DFT results

| crystal | symmetry | case | functional | remark | result | measured |
|---|---|---|---|---|---|---|
| K2LiNbO4 | P21 | - | DFT (r2SCAN) | - | volume 16.2 Å³ per atom | - |
| monoclinic Ba3Ge4 | No. 12 | - | DFT (r2SCAN) | - | density 5.41 g/cm³; cohesive energy 3.74 eV/atom; states at Fermi level 0.304 per eV per atom | - |
| hexagonal LuAlCO | No. 186 | temperature: 300 | Boltzmann equation in r2SCAN | - | mean lattice thermal conductivity in r2SCAN at 300 K 21.8 W/(m K) | - |
| hexagonal Sc2H2S | No. 194 | - | DFT (r2SCAN) | - | resistivity at 300 K 27.5 μΩ cm | - |
| hexagonal Ba6AuInN2 | No. 187 | - | DFT (r2SCAN) | - | spin polarisation of the current, negative for the minority spin 0.0 %; lowest plasma frequency of any direction 1.15 eV; highest plasma frequency of any direction 2.49 eV; resistivity times mean free path 35.2 10⁻¹⁶ Ω m²; resistivity times mean free path, along the best axis 26.8 10⁻¹⁶ Ω m²; resistivity times mean free path, along the worst axis 94.5 10⁻¹⁶ Ω m² | - |
| orthorhombic KCu6Se6 | No. 69 | wavelength: 633, thickness: 10 | DFT (r2SCAN) | - | contrast of the reflectance between polarisations at 633 nm 14 points | - |
| CdTi(BO3)2 | R-3 | - | DFT (r2SCAN) | - | density 4.57 g/cm³; energy above competing phases -3 meV/atom; cohesive energy 6.10 eV/atom | - |
| LiIO3 | P63 | - | hybrid DFT (HSE06) | - | calculated band gap 5.25 eV | band gap 4.43 eV (experimental indirect gap at room temperature) |
| triclinic KBP2O7 | No. 2 | - | r2SCAN+rVV10 | - | formation energy -2.48 eV per atom | - |
| AgNbO3 | Pmc21 | - | DFT (r2SCAN) | - | density 6.70 g/cm³; cohesive energy 5.64 eV/atom | AgNbO3 (perovskite type): density 6.782 g/cm³ (X-ray cell volume) |
| cubic V2TcRu | No. 225 | - | DFT (r2SCAN) | - | volume 13.5 Å³ per atom | - |
| cubic Ti2NbAl | No. 225 | - | PBEsol, at 300 K with vibrations | - | volume at 300 K with vibrations by PBEsol 16.47 Å³ per atom | - |
| orthorhombic CsGaGe2O6 | No. 20 | - | DFT (r2SCAN) | - | volume 17.9 Å³ per atom | - |
| tetragonal LaRuP | No. 109 | - | DFT (r2SCAN) | - | net magnetic moment 0.00 μB per atom | - |
| smirnite (Bi2O2(TeO3)) | - | - | r2SCAN+D4 | without LO-TO splitting | highest zone-center phonon frequency 767 cm⁻¹ | Bi2O2(TeO3) (Aem2): highest zone-centre phonon 762 cm⁻¹ (nanostructure, 20 nm, Raman) |
| trigonal NaB2P2 | No. 164 | - | DFT (r2SCAN) | - | volume 13.8 Å³ per atom | - |
| orthorhombic Hg2SnSe4 | No. 31 | - | hybrid DFT (HSE06) | - | volume 30.0 Å³ per atom | Hg2SnSe4 (I-4): volume 27.55 Å³/atom (diffraction) |
| hexagonal Sc3PtCd5 | No. 174 | - | DFT-PBEsol | - | net magnetic moment 0.00 μB per atom | - |
| tetragonal Sr2Mn2OSe2F2 | No. 139 | - | DFT (r2SCAN) | - | density 5.10 g/cm³; energy above competing phases -9 meV/atom; cohesive energy 4.77 eV/atom | - |
| trigonal InSbSe | No. 156 | - | r2SCAN+rVV10 | - | formation energy -0.41 eV per atom | - |
| orthorhombic Th2Se4SCl | No. 25 | - | r2SCAN+rVV10 | - | calculated band gap 0.00 eV | - |
| 1T-LiTiS2 | P-3m1 | - | DFT (r2SCAN) | - | volume 16.1 Å³ per atom | volume 16.03 Å³/atom (diffraction) |
| Ba2NCl | R-3m | - | r2SCAN+rVV10 | - | density 4.93 g/cm³; energy above competing phases -54 meV/atom; cohesive energy 4.30 eV/atom | - |
| rhombohedral K2CdGe2F12 | No. 160 | gap: G0W0 | the Bethe-Salpeter equation (on r2SCAN's bands) | - | binding energy of the lowest singlet exciton by the Bethe-Salpeter equation 1.543 eV; height of the first bright exciton above the lowest singlet 573 meV; separation of the lowest singlet from the first that isn't dark 528 meV; height of the lowest singlet exciton above the lowest triplet 157.3 meV | - |
| rhombohedral CaSnN2 | No. 166 | - | G0W0 from r2SCAN (with r2SCAN's spin-orbit coupling added) | - | calculated least direct gap by G0W0 with spin-orbit coupling 2.84 eV; calculated excess of the least direct gap over the band gap by G0W0 with spin-orbit coupling 0.00 eV | - |
| SrCd2O3 | P-3m1 | - | DFT (r2SCAN) | - | mean electron effective mass 0.26 electron masses | - |
| rhombohedral TlAs | No. 166 | - | DFT-PBEsol | - | logarithmic mean energy of the phonons that couple 5.5 meV; London penetration depth without defects 43 nm; coherence length without defects 184 nm; spread of the superconducting gap over the Fermi surface 29 %; product of λ and the phonons' mean square energy 79 meV² | - |
| C40 tantalum disilicide | - | - | r2SCAN+rVV10 | - | density 9.16 g/cm³; energy above competing phases -122 meV/atom; cohesive energy 6.48 eV/atom; states at Fermi level 0.31 per eV per atom | density 9.1 g/cm³ (ceramic, 298 K) |
| orthorhombic TiSnO4 | No. 18 | - | DFT (r2SCAN) | - | formation energy -2.55 eV per atom | - |
| monoclinic LiCaFeN2 | No. 14 | - | DFT (r2SCAN) | - | hole mass in the heaviest direction 3.86 mₑ; holes' distance to the next band at their edge 0.20 eV; electrons' least distance to the next band, among the states near their edge 0.00 eV; holes' least distance to the next band, among the states near their edge 0.00 eV; distance from the electrons' edge to the other spin's 0.00 eV; distance from the holes' edge to the other spin's 0.00 eV | - |
| orthorhombic Li2LaMg | No. 63 | element: La | PET-OMat, harmonic (on a structure that the potential relaxed and DFT didn't) | - | lowest optical phonon at Γ (negative if imaginary) by a learned potential 38 cm⁻¹; highest phonon at Γ without the LO shift by a learned potential 368 cm⁻¹; lowest phonon among the waves that double the cell (negative if imaginary) by a learned potential -45 cm⁻¹; most imaginary phonon (negative, or 0 if there is none) by a learned potential -45 cm⁻¹; top of the phonon spectrum by a learned potential 376 cm⁻¹ | - |
| cubic Laves phase ScIr2 | - | - | DFT (r2SCAN) | - | density 14.32 g/cm³; energy above competing phases 37 meV/atom; cohesive energy 6.90 eV/atom; states at Fermi level 0.61 per eV per atom | - |